ZnZr6S4 in Cmcm by DFT-r2SCAN -> ⟨ε2^inter⟩ (λ = 800–2500 nm) 42.2, ⟨σ_abs⟩/V over the 700–1350 nm band for a small sphere in H₂O 5.1 μm² per μm³, ⟨σ_abs⟩/V over the 400–700 nm band for a small sphere in H₂O 19.9 μm² per μm³
Mg₂Hg in P4/nmm, #129 by revTPSS -> formation energy per atom -0.18 eV per atom; vs observed: Mg2Hg (phase not stated): formation enthalpy -79.9 kJ/mol (298 K, Knudsen effusion mass spectrometry)
Ca₃AlO in Pm3̄m, #221 by DFT-r2SCAN -> rigidity modulus 32 GPa, modulus of elasticity 80 GPa
ZrTaC₂ in P4/nmm, #129 by DFT-r2SCAN -> total magnetic moment per atom 0.00 Bohr magnetons per atom
PbO₂ in I4/m, #87 by DFT-r2SCAN -> average volume per atom 17.7 Å³ per atom; vs observed: PbO2 (P42/mnm): volume 13.88 Å³/atom (diffraction)
Heusler ScPt₂Al by DFT-r2SCAN -> ρ 12.00 g/cm3, ΔE vs. competing phases 81 meV atom⁻¹, cohesive energy Ec 5.92 eV per atom, DOS at the Fermi level 0.42 per eV per atom
beta-Fe₂O₃ by r2SCAN+U -> formation energy per atom -1.66 eV per atom; vs observed: Fe2O3 (R-3c): formation enthalpy -824.2 kJ/mol
BiInS₂ in I4̄2d, #122 by Meep, on r2SCAN+rVV10 -> wire-grid polarizer extinction ratio at 193 nm 23.4 dB, wire-grid transmittance T at λ = 193 nm 28 %
1:2 ordered perovskite Ba₃ZnTa₂O₉ by DFT-r2SCAN -> calculated energy gap 3.99 eV
LuBO₃ in Cmcm, #63 by r2SCAN+rVV10 -> formation energy per atom -3.39 eV per atom
BeTe in F4̄3m, #216, carriers: electrons, per-atom: 0.1 by DFT-r2SCAN -> r2SCAN superconducting Tc for n-type doping of 0.1 electrons/atom 0.6 K, superconducting critical temperature Tc at an electron doping of 0.1 per atom (anisotropic theory, r2SCAN) 0.7 K, λ (r2SCAN, electron doping of 0.1 e/atom) 0.39, α²F-weighted log-average phonon energy from r2SCAN with 0.1 excess electrons per atom 23.0 meV
ordered BeSiAs₁.₅P₀.₅ in C2, #5 by DFT-r2SCAN -> κ_lat along the a axis at 300 K from the phonon Boltzmann equation in r2SCAN 92.75 W/mK, lattice thermal conductivity along the b axis at 300 K (BTE, r2SCAN) 90.58 W/mK, c-axis lattice thermal conductivity at 300 K from the Boltzmann transport equation with r2SCAN 88.62 W/mK, Λ50 at 300 K (phonon BTE, r2SCAN) 597.5 nm, average LTC at 300 K excluding isotope scattering, from r2SCAN Boltzmann transport calculations 91.39 W/mK, four-phonon scattering fraction for heat-carrying modes at 300 K from the Boltzmann transport equation with r2SCAN 8.0 %
Zn₃Ni₁₃O₁₆ in P4/mmm, #123 by r2SCAN+U -> largest atom-resolved magnetic moment 1.66 μ_B, magnetization 0.00 T, energy of the lowest non-ferromagnetic order relative to the ferromagnetic state -107 meV per magnetic atom
NaTaW₂Si₆N₁₂ in P6₃/mcm, #193 by DFT-r2SCAN -> bulk modulus 118 GPa
TiTaRu₄AlSi in R3m, #160, temperature: 300 by Boltzmann equation in r2SCAN (remark: without scattering by electrons) -> average κL (r2SCAN, 300 K) 15.6 W/mK, smallest principal value of the lattice thermal conductivity tensor at 300 K from the Boltzmann transport equation with r²SCAN 13.09 W/mK, κL anisotropy (max/min) at 300 K from the r²SCAN phonon BTE 1.28
Ag₂PdO₂ in Immm, #71, temperature: 300 by derived from AMSET without the carriers' screening of phonons (r2SCAN's bands fitted to HSE06's, with spin-orbit coupling), and from the phonons' Boltzmann equation (r2SCAN+rVV10) -> zT_max (n-type, 300 K, calculated κ_lat) 0.02